Computed values

Compound  Symmetry  Theory  Cell volume per atom [Å3/atom]  observed
rock-salt LaTe  Fm-3m  r²SCAN  34.2  volume 33.11 Å³/atom (diffraction)
Ni₄PdCo₂Mn  P4̄m2, #115  PBEsol  11.2  -
YRhZnCd3  R3m  SOGGA  18.4  -
TaZr₅Ge₄  P4/m, #83  PBEsol  18.4  -